{"compound": "Ta4AlC3", "space_group": "P63/mmc", "method": "HSE06+D3", "remark": "the same as without the splitting, since it is a metal in HSE06+D3", "frequency of the highest optical mode at Γ with LO–TO splitting [cm-1]": 727}
{"compound": "Ba6SbB3S12", "space_group": "P21/c", "method": "vdW-DF2", "mean atomic volume [Å³ per atom]": 27.9, "experiment": "volume 25.59 Å³/atom (293 K, diffraction)"}
{"compound": "rhombohedral CsGeI3", "method": "BLYP", "remark": "it relaxed far from the starting structure", "mean atomic volume [Å³ per atom]": 57.8, "experiment": "volume 42.79 Å³/atom (293 K, diffraction)"}
{"compound": "calcite-type VBO3", "method": "HSE06", "E_f [eV atom⁻¹]": -2.68}
{"compound": "BaSm2ZnO5", "space_group": "Pnma", "method": "BLYP", "remark": "of the electrons alone, at long wavelengths", "refractive index": 2.12, "n_max − n_min": 0.0326}
{"compound": "LaOs2", "space_group": "P63/mmc", "method": "optB88-vdW", "Os spin moment [μB]": 0.00}
{"compound": "cubic double perovskite Ba2YbTaO6", "method": "PBE+D3", "Yb spin moment [μB]": 0.84}
{"compound": "Be4Si2O7(OH)2", "space_group": "Cmc21", "method": "vdW-DF2", "bulk modulus K [GPa]": 79, "experiment": "bulk modulus 70 GPa (bertrandite, single crystal, isothermal, static compression)"}
{"compound": "δ-TiH2", "space_group": "Fm-3m", "method": "rev-vdW-DF2", "magnetization M [μB per atom]": 0.00}
{"compound": "Sr2Si5N8", "space_group": "Pmn21", "method": "r²SCAN+D3", "cell parameter a [Å]": 5.689, "unit cell dimension b [Å]": 6.806, "unit cell dimension c [Å]": 9.305}
{"compound": "C15 LaIr2", "method": "revTPSS", "E_f [eV atom⁻¹]": -0.65}
{"compound": "double perovskite Ca2InNbO6", "method": "HSE06+D3", "calculated energy band gap [eV]": 5.25}
{"compound": "rubidium-intercalated graphite (RbC8)", "method": "r2SCAN", "cell parameter a [Å]": 4.950, "unit cell dimension b [Å]": 8.574, "unit cell dimension c [Å]": 22.634, "experiment": "a = 4.94, c = 22.73 Å (KC8 type, on the paper's own axes)"}
{"compound": "Na6Si3OS8", "space_group": "P21/c", "method": "vdW-DF2", "mean atomic volume [Å³ per atom]": 23.0}
{"compound": "hcp Zn", "space_group": "P63/mmc", "method": "PBEsol", "cell parameter a [Å]": 2.615, "unit cell dimension c [Å]": 4.769, "experiment": "a = 2.664, c = 4.945 Å (hcp, 298 K)"}
{"compound": "hexagonal WC", "method": "OFR2", "bulk modulus K [GPa]": 398, "experiment": "bulk modulus 439 GPa (hexagonal)"}